Calculations on Pd2Au3Ag in C2/m (-0.5% biaxial strain in the (001) plane) with r2SCAN meta-GGA yield a lattice constant a of 4.946 Å, a lattice parameter b of 8.593 Å, a lattice parameter c of 4.938 Å, a density of 15.28 g/cc, an average nearest-neighbor distance of 2.848 Å and a smallest first-neighbour distance of gold of 2.843 Å. With DFT (PBEsol), we obtain for LiScSTe in Pmm2 (-3% biaxial strain in the (001) plane) a lattice constant a of 4.049 Å, a lattice parameter b of 4.818 Å, a lattice parameter c of 4.302 Å, a density of 4.186 g/cc, an average nearest-neighbor distance of 2.463 Å and a smallest first-neighbour distance of sulfur of 2.390 Å. With DFT (PBE), we obtain for CuInSSe in I212121 a lattice constant a of 5.717 Å, a lattice parameter b of 5.720 Å, a lattice parameter c of 11.54 Å, a density of 5.091 g/cc and an average nearest-neighbor distance of 2.411 Å. Calculations on Hf2Ti2CN3 in Pmm2 with DFT (PBE) yield a lattice constant a of 3.136 Å, a lattice parameter b of 4.454 Å, a lattice parameter c of 6.251 Å, a density of 9.639 g/cc, an average nearest-neighbor distance of 2.185 Å and a smallest first-neighbour distance of carbon of 2.190 Å. Experiment gives BaPbO3 (Pm-3m) a = 4.262 Å (cubic perovskite) and a density of 8.3 g/cm³ (perovskite). With DFT (PBEsol), we obtain for cubic BaPbO3 in Pm-3m a lattice constant a of 4.294 Å, a density of 8.232 g/cc and an average nearest-neighbor distance of 2.325 Å. In the lab, Si (Cmcm) shows a = 3.818, b = 10.692, c = 12.637 Å (powder X-ray diffraction, on the paper's own axes) and a density of 2.163 g/cm³ (Si24). Calculations on open-framework Si (Si24) in Cmcm with DFT (PBEsol) yield a lattice constant a of 3.826 Å, a lattice parameter b of 10.70 Å, a lattice parameter c of 12.66 Å, a density of 2.161 g/cc, an average nearest-neighbor distance of 2.340 Å and a min. NN distance for Si of 2.336 Å. Calculations on HfZr2TiO8 in P-42m (+1.5% biaxial strain in the (001) plane) with DFT (PBE) yield a lattice constant a of 5.178 Å, a lattice parameter c of 5.034 Å, a density of 6.605 g/cc, an average nearest-neighbor distance of 2.002 Å, a smallest first-neighbour distance of titanium of 1.874 Å and a maximum first-shell bond length around titanium of 1.874 Å. With DFT (PBE), we obtain for ordered Cd0.5Zn0.5Te in P3m1 (+0.5% biaxial strain in the (0001) plane) a lattice constant a of 4.518 Å, a lattice parameter c of 7.413 Å, a density of 5.486 g/cc, an average nearest-neighbor distance of 2.727 Å, a smallest first-neighbour distance of cadmium of 2.820 Å and a maximum first-shell bond length around cadmium of 2.848 Å. With DFT (PBEsol), we obtain for ordered GaAs0.6Sb0.4 in Cm a lattice constant a of 13.70 Å, a lattice parameter b of 4.139 Å, a lattice parameter c of 10.11 Å, a density of 5.444 g/cc, an average nearest-neighbor distance of 2.487 Å and a conventional-cell β of 119.6 °. Calculations on Li2CdVF7 in Imma with PBE+U yield a lattice constant a of 7.354 Å, a lattice parameter b of 11.02 Å and a lattice parameter c of 7.054 Å. With DFT (PBEsol), we obtain for AgInPBr in P2/m (at 3 GPa) a lattice constant a of 6.771 Å, a lattice parameter b of 3.838 Å, a lattice parameter c of 9.599 Å, a density of 6.671 g/cc, an average nearest-neighbor distance of 2.628 Å and a smallest first-neighbour distance of bromine of 2.730 Å. With DFT (PBEsol), we obtain for Fe5Co2Pt2Ni in P4/mmm a lattice constant a of 2.664 Å, a lattice parameter c of 16.81 Å, a density of 11.78 g/cc, an average nearest-neighbor distance of 2.483 Å, a smallest first-neighbour distance of nickel of 2.486 Å and a maximum first-shell bond length around nickel of 2.664 Å. With DFT (PBE), we obtain for InAlTe3 in P63/mmc a lattice constant a of 4.598 Å, a lattice parameter c of 17.62 Å, a density of 5.399 g/cc, an average nearest-neighbor distance of 2.814 Å, a smallest first-neighbour distance of aluminum of 2.655 Å and a maximum first-shell bond length around aluminum of 2.838 Å. Experimentally, CsPbBr3 (Pm-3m) has a = 5.874 Å (perovskite, high-temperature form). Experimentally, CsPbBr3 (orthorhombic, Pnma) has a density of 4.87 g/cm³ (300 K). With r2SCAN meta-GGA, we obtain for cubic CsPbBr3 in Pm-3m a lattice constant a of 5.945 Å, a density of 4.583 g/cc and an average nearest-neighbor distance of 3.219 Å. With DFT (PBE), we obtain for HfNb5N6 in C2/m (-1.5% uniaxial strain along [100]) a lattice constant a of 15.99 Å, a lattice parameter b of 3.132 Å, a lattice parameter c of 5.539 Å, a density of 9.188 g/cc, an average nearest-neighbor distance of 2.192 Å and a smallest first-neighbour distance of hafnium of 2.168 Å. In the lab, Sc2Si2O7 (C2/m) shows a = 6.503, b = 8.498, c = 4.682 Å (structure refinement, on the paper's own axes) and a density of 3.39 g/cm³. Calculations on thortveitite (Sc2Si2O7) in C2/m with DFT (PBE) yield a lattice constant a of 6.551 Å, a lattice parameter b of 8.578 Å, a lattice parameter c of 4.733 Å, a density of 3.306 g/cc, an average nearest-neighbor distance of 1.723 Å and a conventional-cell β of 102.9 °.